At the HSE06@PBE level, a (010)-oriented ordered Ge0.5Si0.5O2 surface [P21/c] (film 10.9 angstroms in thickness) shows a calculated band gap of 4.58 eV.
According to revPBE, a (100) slab of tantalum platinum silicide (TaPtSi2) [Pmn21] (film 7.0 angstroms in thickness) (remark: doubtful: the gap is so narrow that the bands may be crossed or inverted) has a calculated smallest direct gap of 0.106 eV.
According to DFT-PBE, a (311)-oriented fcc nickel surface (film 9.5 angstroms in thickness) has a net magnetic moment of 0.66 μB/atom.
At the DFT-r2SCAN level, C3Si5 [R3m] (remark: doubtful: it includes the strain energy of another functional's geometry) shows a formation energy of 0.21 eV/atom.
According to DFT-PBEsol, Se substituting for N in Zr2N [P42/mnm] (1 in 8) has a lattice constant a of 5.457 Å, a lattice constant c of 3.339 Å, a mean distance from the doped site to its 6 nearest neighbours of 2.497 Å and a change in volume per atom of 5.242 %.
At the SevenNet-0 (machine-learned potential) level, indium gallium aluminum oxide (InGaAl2O6) [R3] shows a formation energy of -2.34 eV/atom.
According to PBE+D3(BJ), a two-dimensional structure of beta-hafnium nitride iodide (2 layers thick) has a cleavage energy of 0.37 J/m2.
At the DFT-PBEsol level, an O-for-P substitution (O_P) (next to 2 Al and 2 Ga) in indium gallium aluminum phosphide (InGa2AlP4) [P-4m2] (1/16 substitution) shows a substitution energy of -1.36 eV.
At the DFT-PBEsol level, magnesium zinc oxide (MgZn2O3) [P31m] shows a lattice constant a of 5.633 Å, a lattice constant c of 5.178 Å, a density of 4.739 g/cm³, a mean distance to the nearest neighbour of 1.972 Å and a mean distance from Mg to its 4 nearest neighbours of 1.969 Å.
At the DFT-PBEsol level, an As-for-Se substitution (As_Se) (6-fold site) in Ge3Sc2Se3Te3 [P-1] (1/9 substitution) shows a lattice constant a of 5.590 Å, a lattice constant b of 6.985 Å, a lattice constant c of 7.966 Å, a mean distance from the doped site to its 6 nearest neighbours of 2.730 Å and a change in volume per atom of -0.624 %.
Experiment gives bulk Co (A1, Fm-3m) a band gap of 0 eV (metallic, no gap). According to WC, a (001) slab of cobalt (Co) [Fm-3m] (film 3.5 angstroms in thickness) has a calculated band gap of 0.00 eV.
According to DFT-r2SCAN, Cd3Hg3S2Se4 [P3m1] has a lattice constant a of 4.303 Å and a lattice constant c of 21.06 Å.
According to DFT-PBEsol, NbSiC2 [P63mc] has a lattice constant a of 3.183 Å, a lattice constant c of 11.06 Å, a density of 4.964 g/cm³, a mean distance to the nearest neighbour of 1.953 Å and a shortest distance between two atoms of 1.917 Å.
According to SCAN, a neutral Si-on-Mg antisite (Si_Mg) in bridgmanite (magnesium metasilicate) [Pnma] (40-site supercell, all Δμ = 0 relative to the elemental phases) (remark: doubtful: it includes the strain energy of another functional's geometry) has a formation energy of 6.70 eV.
When Cu (Fm-3m) is measured, the mean surface energy is 1.65 J/m² (solid-vapor). At the DFT-PBEsol level, a (311)-oriented fcc copper surface (film 10.7 angstroms in thickness) shows a surface energy of 1.93 J/m2.
According to DFT-r2SCAN, the (110) surface of VGeSi [F222] (4.1 Å film) (remark: doubtful: it includes the strain energy of another functional's geometry) has a surface energy of 1.65 J/m2.
At the PBE+D3(BJ) level, a two-dimensional structure of titanium tin sulfide (TiSnS4) [Cm] (2 layers thick) shows a calculated band gap of 0.00 eV.
At the DFT-PBE level, a (110) slab of Li-Mg-Ag compound LiMg2Ag [Fm-3m] (film 9.4 angstroms in thickness) shows a density of states within about 0.2 eV of the Fermi level of 0.438 states/eV per atom.
According to DFT-PBEsol, a (110) slab of tantalum tetratelluride (TaTe4) [P4/mcc] (film 13.8 angstroms in thickness) has a mean distance to the nearest neighbour of 2.828 Å, a distance between the film's outermost nuclei of 13.18 Å and a shortest distance between two atoms of 2.758 Å.
At the PBE+D3(BJ) level, a neutral Te interstitial (Te_i) in GaTeCl [Pnnm] (24-site supercell, all Δμ = 0 relative to the elemental phases) shows a formation energy of 1.66 eV.
When ZnO (wurtzite, P63mc) is measured, the band gap is 3.37 eV. According to PBE0, rock-salt zinc oxide has a calculated band gap of 3.40 eV.
At the DFT-PBEsol level, La3Ti2AlO9 [P-3m1] shows a net magnetic moment of 0.07 μB/atom.
Experiment gives YTaO4 (P2/c) a volume of 12.25 Å³/atom (diffraction). At the PW91 level, M'-yttrium tantalate shows a volume of 12.5 Å³/atom.
At the DFT (LDA) level, a neutral S-on-Se antisite (S_Se) (site 1 of 3) in ordered InSe0.75S0.25 [P3m1] (32-site supercell, all Δμ = 0 relative to the elemental phases) (remark: doubtful: it includes the strain energy of another functional's geometry) shows a formation energy of -0.24 eV.
Experiment gives ScAlO3 (perovskite, Pnma) a longitudinal speed of sound of 10.08 km/s (isotropic aggregate) and a transverse speed of sound of 5.72 km/s (isotropic aggregate value). At the DFT-PBE level, scandium aluminate (ScAlO3) [R3c] shows an elastic constant C13 of 89.76 GPa, an elastic constant C33 of 249.2 GPa, an elastic constant C44 of 95.89 GPa, a Poisson's ratio (Hill average) of 0.267, a longitudinal speed of sound in a polycrystal of 8.839 km/s and a transverse speed of sound in a polycrystal of 4.980 km/s.
According to HSE06@PBE, lanthanum yttrium tantalum oxide (LaYTa2O8) [C2] has a calculated widest gap near the Fermi level of 5.852 eV and a calculated gap between filled and empty levels of 5.852 eV.
At the DFT-PBEsol level, ordered Fe2Sb0.5As0.5 [P4mm] shows a volume of 13.6 Å³/atom.
At the DFT-r2SCAN level, a neutral O vacancy defect (Vac_O) (3-fold site) in zabuyelite (lithium carbonate) (36-site supercell, all Δμ = 0 relative to the elemental phases) (remark: doubtful: it includes the strain energy of another functional's geometry) shows a formation energy of 5.14 eV.
According to SevenNet-l3i5 (machine-learned potential), a Pb-for-Ag substitution (Pb_Ag) (next to 4 Br and 2 Cl) in ordered AgBr0.75Cl0.25 [Pm-3m] (1/16 substitution) has a substitution energy of -0.80 eV.
At the DFT-PBE level, a two-dimensional structure of tin lead oxide (SnPb3O4) (remark: doubtful) shows an electron affinity of 2.56 eV.
At the DFT-PBEsol level, Zn6Te2S3Se [Pmm2] shows a mean electron effective mass of 0.12 m_e.
According to DFT-PBE, the Mo-Ru compound MoRu [P-6m2] has a formation energy of 0.07 eV/atom.